formula	symmetry	case	theory	remark	result	measured
NaZr2VF11	#12	chlorine dopant on a fluorine site (site 4 of 5), 1 in 22	DFT (PBEsol)	-	substitution energy E_sub 2.60 eV	-
YZnAsO	R-3m	(11-20) surface, 9.8 Å film	hybrid DFT (HSE06)	-	ionization potential 4.37 eV	-
zirconium pentatelluride	#63	-	PET-OMat-S (machine-learned potential)	doubtful: it includes the strain energy of another functional's geometry	heat of formation -0.50 eV atom⁻¹	-
CaGa4	#2	neutral missing gallium atom (site 1 of 2), 25-atom cell, Ga-rich	hybrid DFT (HSE06)	doubtful: it includes the strain energy of another functional's geometry	E_form 0.68 eV	-
Ca2MgO3	#164	gallium dopant on a magnesium site, 1 in 4	DFT (r2SCAN)	-	cell parameter a 3.288 Å; lattice constant c 7.998 Å; avg. dopant–NN distance (6 neighbors) 2.301 Å; relative change in volume per atom 1.907 %	-
TaW2Mo	-	slab model of the (010) surface, about 11 Å thick (on the ordered crystal's own axes), with Ru for the outermost Mo	DFT-LDA	-	average DOS within approximately ±0.2 eV of the Fermi level 0.640 states/eV per atom	-
Pb3CdSn3Te7	#1	neutral tellurium-on-lead antisite defect (site 2 of 3), 28-atom cell, from the pure elements	r2SCAN-L	doubtful: it includes the strain energy of another functional's geometry	E_form 1.54 eV	-
ordered Cd0.75Hg0.25Se	#31	(110) surface, 11.3 Å film	hybrid DFT (HSE06)	-	electron affinity χ 4.30 eV	-
ZnGaAsS	#160	(11-20) surface, 17.6 Å film	SG4	-	electron affinity χ 3.81 eV	-
CaMg2Ir	#63	lead dopant on a magnesium site, 1 in 16	PET-MAD-S 1.6 (machine-learned potential)	-	substitution energy E_sub -0.14 eV	-
Mo3Sb	Pm-3n	-	RPA@r2SCAN	-	heat of formation 0.04 eV atom⁻¹	-
scandium arsenide	#194	titanium dopant on a scandium site, 1 in 16	DFT (r2SCAN)	-	substitution energy E_sub 1.26 eV	-
La2CrAl3	#194	-	hybrid DFT (HSE06)	-	average DOS within approximately ±0.4 eV of the Fermi level 0.463 states/eV per atom; spin polarization near the Fermi level 13.41 %; maximum spin magnetic moment on a single atom 3.960 μB	-
Sc3Zn7Ga2	#12	(100) surface, 4.2 Å film	DFT-LDA	-	calculated band gap 0.00 eV	-
strontium carbonate	#40	(110) surface, 5.4 Å film	hybrid DFT (HSE06)	-	calculated direct band gap 5.103 eV	-
LiAuS2	#12	-	hybrid DFT (HSE06)	doubtful: two programs disagree under PBEsol	cell parameter a 7.638 Å; separation of the closest pair of atoms 2.352 Å	-
strontium arsenide	#164	-	DFT (PBEsol)	-	bulk modulus B 36 GPa	-
In2GaP3	Pmn21	neutral Ga-on-P antisite (next to 4 In), 24-atom cell	hybrid DFT (HSE06)	doubtful: the moment doesn't fit the electron count, so bands are partly filled on this k-mesh	calculated energy separation between the highest filled and lowest empty states 0.000 eV; net spin magnetisation per cell 1 μB; maximum spin magnetic moment on a single atom 0.147 μB	-
Cs4Cl3Br	I4/mmm	-	DFT (r2SCAN)	doubtful	direction-averaged hole mass mh (harmonic mean) 1.696 m0	-
SrCu3Ge2	#194	neutral strontium self-interstitial, 36-atom cell, from the pure elements	DFT (PBEsol)	-	E_form 2.25 eV	-
GeSi2	#10	tin dopant on a silicon site (next to 2 Ge and 2 Si), 1 in 16	PET-OMAD-S (machine-learned potential)	-	substitution energy E_sub 0.54 eV	-
K3Na3Nb8P5O35	#155	-	DFT (PBEsol)	-	cell parameter a 9.008 Å; lattice constant c 30.38 Å	a = 8.961, c = 30.204 Å (diffraction)
Co2AgCu	#139	-	vdW-DF	-	net magnetic moment μ 0.85 μB per atom	-
CdHgTe2	P21/c	-	GAM	-	me* 0.22 m0	-